At the DFT-r2SCAN level, orthorhombic Ba3AlAs3 [Cmce, #64] shows a computed smallest valence-to-conduction band gap at the same k-point of 0.945 eV.
According to HSE06@PBE, orthorhombic W2MoO9 [Cmmm, #65] has a computed smallest valence-to-conduction band gap at the same k-point of 2.577 eV.
At the DFT-HSE06 level, hexagonal AlBNP [P-6m2, #187] shows a computed smallest valence-to-conduction band gap at the same k-point of 1.588 eV.
According to GW (G0W0@PBEsol), alpha-quartz-type carbon dioxide (under an applied pressure of 2.5 GPa) has a computed smallest valence-to-conduction band gap at the same k-point of 9.363 eV.
According to DFT-PBEsol, Mg4ZrTiO8 [C2/m] (+1.5% uniaxial strain along [001]) has a computed smallest valence-to-conduction band gap at the same k-point of 3.022 eV.
According to DFT-HSE06, cubic Li3Bi [Fm-3m] has a computed smallest valence-to-conduction band gap at the same k-point of 1.699 eV.
According to B3PW91, InAlP2 [P-4m2] (-1% biaxial strain in the (001) plane) has a computed smallest valence-to-conduction band gap at the same k-point of 2.826 eV. When Al0.5In0.5P (alloy, F-43m) is measured, the smallest direct gap is 2.69 eV (film, 5 K).
At the PBE0 level, trigonal La2YScO6 [P3m1, #156] shows a computed smallest valence-to-conduction band gap at the same k-point of 5.664 eV.
At the TPSS level, rhombohedral Al5PAs4 [R3m, #160] (+3% biaxial strain parallel to (0001), zero out-of-plane strain) shows a computed smallest valence-to-conduction band gap at the same k-point of 1.674 eV.
At the DFT-r2SCAN level, SnGe2SiO8 [Cmm2] shows a computed smallest valence-to-conduction band gap at the same k-point of 2.665 eV.
According to GW (G0W0@LDA), cubic barium selenide (BaSe) [Fm-3m, #225] (lattice parameters set to BaS values) has a computed smallest valence-to-conduction band gap at the same k-point of 2.856 eV. In the lab, unstrained BaSe (NaCl type, Fm-3m) shows a smallest direct gap of 3.66 eV (single crystal, 2 K, direct gap at X point).
At the DFT-r2SCAN level, CaSc2TiO6 [Imm2] shows a computed smallest valence-to-conduction band gap at the same k-point of 3.299 eV.